Formula	Space group	System	lab value	Functional	Remark	Magnetic moment [μ_B/atom]
ZrCuAl	Imma	-	-	r²SCAN+rVV10	-	0.3
VS3	Cmcm	in the NbS3 lattice	-	vdW-DF-C09	-	0.2
FePt	R-3m	-	FePt (P4/mmm): saturation moment per atom = 1.7 μB (magnetization)	SCAN+rVV10	-	1.6
Ru2VCr2N5	R3m	-	-	PBEsol	doubtful	0.4
Heusler FeCo2In	Fm-3m	-	-	vdW-DF2	-	1.3
Cs2BaIrO4	I-4m2	-	-	r²SCAN0	not the ground state	0.0
Ag2NiGeSe4	I-4	spins ferromagnetic	-	HISS	-	0.2
Tl2VI5Br	I4mm	on the lattice of Cs2VI5Br	-	HSE06	-	0.1
Mn5Au	P-62m	-	-	vdW-DF-cx	-	3.0
Fe3B2	P4/mbm	at 6 gigapascals	-	r²SCAN	-	1.3
MnAgIn2Te4	I-42m	-	-	r²SCAN	-	0.5
ZnNi5	Cmmm	+1.5% [100] uniaxial strain	-	PBEsol	-	0.3
HfTiMn2Cu8Ga4	I4/mmm	-	-	PBEsol	-	0.5
IrRhNiAg	Cmm2	-	-	HSE12s	-	0.6
Fe5CoRh2	P4/mmm	-	-	PBEsol	-	2.2
ZrMo3S5Te3	P3m1	-	-	rev-vdW-DF2	-	0.0
Ag2MoBr6	R-3	-	-	PBEsol+SOC	-	0.2
MoTlOCl4	C2	+3% uniaxial strain along [001], other dimensions held	-	r²SCAN	-	0.1
Cr3Nb4N7	R-3m	at 6 gigapascals	-	PBEsol	doubtful: two programs disagree under PBEsol	0.5
InMnVBr6	P312	-	-	PBEsol	-	0.8
V2MoO6	P-31m	+3.6% biaxial strain in the (0001) plane, other dimensions held	-	PBEsol	-	0.4
V2WFe2	R-3m	-	-	LAK	doubtful	0.6
Co6PdNi5	Immm	-	-	r²SCAN	-	1.3
KNaPuCl6	Cm	+3% (001) biaxial strain, out-of-plane dimension fixed	-	BEEF-vdW	-	0.4
NaSr2Fe2N3	C2/c	-1.5% [100] uniaxial strain	-	r²SCAN	-	0.0
Mn2IrCo2PdGa2	P-4m2	-	-	LAK	-	1.2
UIr2Ge2	I4/mmm	ε_biax = +2% in the (001) plane	-	PBEsol	not the ground state	0.5
Ba6Cu5O15	R32	-	-	TASK	-	0.3
Ba2CuB2O6	R-3m	-	-	PBEsol+SOC	-	0.1
WNb2Cr2N5	Imm2	-	-	TASK	-	0.5
Mn2Pd3Ni5	P4/mmm	-	-	PBEsol	-	1.0
Cr2TaNbC4	P2/m	-	-	vdW-DF2	-	0.5